| Formula | Symmetry | Case | Theory | Remark | Result | measured |
|---|---|---|---|---|---|---|
| In5P2As3 | I-4m2 | biaxially strained by +0.8% in the (110) plane | GGA-PBEsol | - | calculated band gap 0.00 eV | In5P2As3 (alloy, F-43m): band gap 0.79 eV (film, 77 K, photoluminescence) |
| BaMgPF | P4/nmm | - | r²SCAN+rVV10 | - | calculated band gap 2.11 eV | - |
| NaInGeS4 | I-4 | - | MACE-MPA-0+D3(BJ) (machine-learned potential) | - | cell volume per atom 25.8 Å³ per atom | - |
| Pb4ZnS5 | R-3m | - | r²SCAN | - | cell volume per atom 24.3 Å³ per atom | - |
| TiTaCo5Pt | Pmm2 | - | PET-OMat-S (machine-learned potential) | without LO-TO splitting | highest-frequency Γ mode without LO–TO splitting 269 cm^-1 | - |
| TiS3 | P21/m | +3% shear strain between [010] and [001] | HSE06+D3 | - | calculated band gap 1.04 eV | unstrained TiS3 (P21/m): band gap 1.3 eV |
| MgMnF6 | Fm-3m | spins 90° spiral | GGA-PBEsol | - | average nearest-neighbour interatomic distance 1.823 Å | - |
| Hf3TiO8 | R-3m | pressurized to 15 GPa | r²SCAN+rVV10 | - | calculated band gap 2.46 eV | - |
| stannite-type CuMn2InSe4 | I-42m | -0.5% uniaxial strain along [110] | r²SCAN+rVV10 | - | cell volume per atom 24.3 Å³ per atom | - |
| SiSe2 (silicon diselenide) | P-3m1 | - | HSE06+D3(BJ) | - | calculated band gap 1.09 eV | SiSe2 (phase not stated): band gap 2.4 eV |
| La2WO6 | Pmn21 | -2.25% biaxial strain in the (001) plane | GGA-PBEsol | - | static dielectric constant 21.2 | - |
| Hf2Ir2Zn | P4/mbm | using the Hf2Co2Zn cell parameters | GGA-PBEsol | - | N(E) within ~0.2 eV of EF 0.648 states/eV per atom | - |